- monoclinic Al3 B1 N1 P3 [Cm, No. 8], +2% biaxial strain in the (010) plane: HSE onset of strong absorption (10 per μm) 3.107 eV, reflectance at 589 nm 26.62 %, refractive index at 589 nm 3.130, extinction coefficient at 589 nm 0.076, refractive index at 193 nm 2.467, extinction coefficient at 193 nm 2.693
- cubic Ba1 O3 V1 [Pm-3m, No. 221], +3% uniaxial strain along [111], other dimensions held: GGA-PBEsol (remark: doubtful) net moment 0.06 μB/atom
- TaMn2In [P4/mmm], spins ferromagnetic: GGA-PBEsol lattice constant a 3.145 Å, lattice constant c 5.988 Å, density 11.38 g/cm³, mean distance to the nearest neighbour 2.644 Å
- 1T-TiTe2, -0.5% uniaxial strain along [11-20]: vdW-DF2 volume 31.3 Å³/atom; vs experiment: unstrained TiTe2 (P-3m1): volume = 26.76 Å³/atom (diffraction)
- tetragonal Al2 Cu1 Ti1 [P4/mmm, No. 123], on the lattice of TiPtAl2: MACE-MPA-0 (machine-learned potential) shear modulus (Hill average) 43.58 GPa, Young's modulus (Hill average) 113.2 GPa, elastic constant C11 157.6 GPa, elastic constant C12 49.06 GPa, elastic constant C13 83.45 GPa, elastic constant C33 102.2 GPa
- Ca2Pd4AgSb3 [P-4m2]: GGA-PBEsol energy of formation -0.66 eV/atom
- tetragonal Al1 Hg1 Zr2 [P4/mmm, No. 123]: DFT-LDA elastic Debye temperature 314.8 K
- monoclinic Hf2 La2 O7 [P21, No. 4]: SevenNet-0 (machine-learned potential) energy of formation -3.60 eV/atom
- tetragonal C1 N1 O2 Ta4 [P4/mmm, No. 123]: r²SCAN density 14.05 g/cm³, mean distance to the nearest neighbour 2.163 Å, lattice constant a 2.969 Å, lattice constant c 20.96 Å, mean distance from the Ta site to its 6 nearest neighbours 2.314 Å
- tetragonal Cr1 F6 Hf1 [I4/mmm, No. 139], at 3 GPa: DFT-LDA net moment 0.50 μB/atom
- monoclinic Cs1 H2 O8 P2 Sc1 [P21/c, No. 14], +4.5% uniaxial strain along [100], other dimensions held: r2SCAN+D3(BJ) calculated band gap 5.41 eV
- cubic Ag3 Cr1 Te4 [P-43m, No. 215]: PBEsol+DMFT largest lasting moment of a d shell in the paramagnet 1.939 μB, largest instantaneous moment of a d shell 2.712 μB, mass enhancement of the quasiparticles 2.979
- monoclinic Au1 Hg2 In1 S4 [Cm, No. 8]: r²SCAN energy of formation -0.29 eV/atom
- tetragonal As1 In1 Pd2 Zr2 [I-42d, No. 122]: mBEEF hole mass (harmonic mean over directions) 0.649 m_e
- monoclinic Ge2 Sn3 [Cm, No. 8], +2.4% shear strain between [100] and [010]: PET-MAD-S 1.6 (machine-learned potential) energy relative to the unstrained cell 0.775 meV/atom, shear stress 0.412 GPa
- orthorhombic In1 Ta7 [Cmmm, No. 65]: HSEsol calculated band gap 0.00 eV
- orthorhombic Al1 As1 In2 Sb2 [F222, No. 22], +1% uniaxial strain along [001]: r²SCAN density of states within about 0.2 eV of the Fermi level 0.386 states/eV per atom, energy relative to the unstrained cell 0.717 meV/atom, uniaxial stress, positive in tension 0.828 GPa
- tetragonal Fe1 Ni1 Pd2 [I4/mmm, No. 139]: EAM (force field) volume 13.3 Å³/atom
- hexagonal Au2 Ba1 [P6/mmm, No. 191]: PET-OMat-S (machine-learned potential) bulk modulus 44 GPa
- trigonal Nb1 Pt1 Se2 Te2 [P-3m1, No. 164]: rVV10 energy of formation -0.35 eV/atom
- rhombohedral Ge3 S5 Se1 [R3, No. 146]: rMS-RPBEl (remark: doubtful: it includes the strain energy of another functional's geometry) energy of formation -0.10 eV/atom
- orthorhombic O6 Pd1 Ta2 [Cmmm, No. 65]: vdW-DF3-opt1 volume 11.9 Å³/atom
- tetragonal Co2 Fe9 Pd1 [P4/mmm, No. 123]: r²SCAN (remark: without LO-TO splitting) top optical phonon 302 cm-1
- FeTe [Cmcm], on the lattice of VTe: AM05 density of states within about 0.4 eV of the Fermi level 1.587 states/eV per atom, largest spin moment on one atom 2.706 μB; vs experiment: unstrained FeTe (P4/nmm): ordered moment = 2 μB (for Fe, approximate value, slight excess Fe, neutron diffraction)
- half-Heusler LuNiSb [F-43m]: GGA-PBEsol Poisson's ratio (Hill average) 0.240, longitudinal speed of sound in a polycrystal 4.466 km/s, transverse speed of sound in a polycrystal 2.613 km/s, elastic Debye temperature 319.8 K; vs experiment: longitudinal speed of sound = 4.5 km/s (polycrystal, 295 K, ultrasonic pulse measurement), transverse speed of sound = 2.585 km/s (polycrystal, 295 K, ultrasonic pulse measurement)
- AuCu5P [P4/mmm]: vdW-DF3-opt2 volume 13.2 Å³/atom
- alpha-PbO2-type SnO2 [Pbcn, No. 60], -1.5% biaxial strain in the (100) plane: HSE calculated smallest direct gap 3.189 eV, median energy of the optical transitions 11.05 eV; vs experiment: SnO2 (Pbcn): band gap = 3.74 eV (film, optical transmission)
- orthorhombic Cd1 Ga1 Ru1 [Cmcm, No. 63]: GGA-PBEsol volume 16.5 Å³/atom
- trigonal Re1 S2 Se4 Ti2 [P3m1, No. 156]: TASK density of states within about 0.2 eV of the Fermi level 0.426 states/eV per atom
- monoclinic S5 Se1 Sn2 Ti1 [Cm, No. 8]: r2SCAN+rVV10 (remark: doubtful: it includes the strain energy of another functional's geometry) energy of formation -0.83 eV/atom
- orthorhombic Al4 Cu3 Pt9 [Amm2, No. 38]: SevenNet-l3i5 (machine-learned potential) bulk modulus 199 GPa
- tetragonal In2 La2 O1 Sc2 [I4/mmm, No. 139]: SG4 volume 23.9 Å³/atom